Computed values

## FeSb2O4 (P42/mbc)
GGA-PBE results
ΔH$_f$: -1.16 eV per atom

## CuSO4 (Pnma)
BEEF-vdW results
ΔH$_f$: -1.01 eV per atom
lab value: formation enthalpy = -769.9 kJ/mol, or -1.33 eV/atom (orthorhombic, 298 K)

## ottemannite tin sesquisulfide
r2SCAN+D4 results
ΔH$_f$: -0.52 eV per atom
lab value: formation enthalpy = -263.6 kJ/mol (orthorhombic, 298 K)

## sulvanite Cu3NbSe4 (P-43m)
optB86b-vdW results
ΔH$_f$: -0.48 eV per atom

## rock salt lanthanum monosulfide
r²SCAN results
ΔH$_f$: -2.42 eV per atom
lab value: formation enthalpy = -456 kJ/mol (298 K)

## siderite (iron carbonate) (R-3c, rhombohedral)
PBE+D3 results
remark: D3 may have made this false
ΔH$_f$: -1.23 eV per atom
lab value: formation enthalpy = -1.535 eV/atom (298 K)

## Pb2V2O5(SeO3)2 (P-1)
MS2 results
ΔH$_f$: -1.59 eV per atom

## orthorhombic perovskite scandium aluminate
PBE+D3 results
ΔH$_f$: -3.34 eV per atom

## carlinite (thallium(I) sulfide)
revTPSS results
ΔH$_f$: -0.30 eV per atom
lab value: Tl2S (R-3): formation enthalpy = -22.7 kcal/mol (298 K)

## Heusler Ru$_2$MnSi
r²SCAN results
ΔH$_f$: -0.57 eV per atom

## CeSn$_3$ (Pm-3m, cubic)
r2SCAN+rVV10 results
ΔH$_f$: -0.58 eV per atom
lab value: formation enthalpy = -234 kJ/mol (give or take 0.021, by direct calorimetry)

## cubic Laves phase HoRh$_2$
MACE-MPA-0 (a learned potential that was trained on PBE), at its own relaxed structure and not DFT's results
ΔH$_f$: -0.76 eV per atom

## calcium tungstate (I4$_1$/a, tetragonal)
vdW-DF3-opt2 results
ΔH$_f$: -2.85 eV per atom
lab value: formation enthalpy = -387 kcal/mol (298 K)

## K3Mo10O30 (C2/m)
GGA-PBE results
ΔH$_f$: -2.02 eV per atom

## CuH (P63mc)
GGA-PBE results
ΔH$_f$: 0.14 eV per atom
lab value: formation enthalpy = 5.1 kcal/mol (298 K)

## marcasite FeTe2 (Pnnm)
GGA-PBE results
ΔH$_f$: -0.17 eV per atom
lab value: formation enthalpy = -17.3 kcal/mol, or -0.25 eV/atom (ε, 298 K)

## AuSe (C2/m)
vdW-DF2 results
ΔH$_f$: -0.16 eV per atom
lab value: formation enthalpy = -7.95 kJ/mol (powder, 298.15 K, Knudsen effusion vapour pressure)

## FeGe(OH)$_6$ (P1, triclinic)
HSE results
ΔH$_f$: -1.29 eV per atom

## alpha-pentatantalum trisilicide
rVV10 results
ΔH$_f$: -0.53 eV per atom
lab value: formation enthalpy = -335.4 kJ/mol

## cubic hafnium(IV) nitride (I-43d, cubic)
PBE+D3 results
ΔH$_f$: -1.66 eV per atom

## TlSe-type thallium monosulfide
PBE0 results
ΔH$_f$: -0.28 eV per atom
lab value: formation enthalpy = -52.72 kJ/mol (298 K)

## uranium diarsenide (P4/nmm, tetragonal)
SCAN results
ΔH$_f$: -0.63 eV per atom
lab value: formation enthalpy = -252 kJ/mol, or -0.8706 eV/atom (298 K)

## pentatitanium trisilicide (P6$_3$/mcm, hexagonal)
r2SCAN+D3 results
ΔH$_f$: -0.83 eV per atom
lab value: formation enthalpy = -138.6 kcal/mol, or -0.7513 eV/atom (298 K)

## YCu2 (Imma)
r²SCAN results
ΔH$_f$: -0.25 eV per atom

## Cs$_3$Cu$_2$I$_5$ (Pnma, orthorhombic)
rev-vdW-DF2 results
ΔH$_f$: -1.03 eV per atom

## scheelite-type lead tungstate (I4$_1$/a, tetragonal)
revTPSS results
ΔH$_f$: -1.85 eV per atom
lab value: formation enthalpy = -1121 kJ/mol (298 K, Kubaschewski's thermochemical tables)

## Rh$_2$VSn (I4/mmm, tetragonal)
rev-vdW-DF2 results
ΔH$_f$: -0.40 eV per atom

## BaCuTeF (P4/nmm, tetragonal)
HSE results
ΔH$_f$: -2.14 eV per atom

## yttrium tetraboride (P4/mbm, tetragonal)
r²SCAN results
ΔH$_f$: -0.66 eV per atom
lab value: formation enthalpy = -261.7 kJ/mol (UB4 type, 298 K, reaction calorimetry with Pt)

## Th$_3$Si$_2$ (P4/mbm, tetragonal)
r²SCAN results
ΔH$_f$: -0.68 eV per atom
lab value: formation enthalpy = -279.6 kJ/mol (298 K)

## Sr2CuO2Br2 (I4/mmm)
GGA-PBE results
ΔH$_f$: -1.93 eV per atom

## La3LuSe6 (Pnnm)
vdW-DF3-opt2 results
ΔH$_f$: -2.04 eV per atom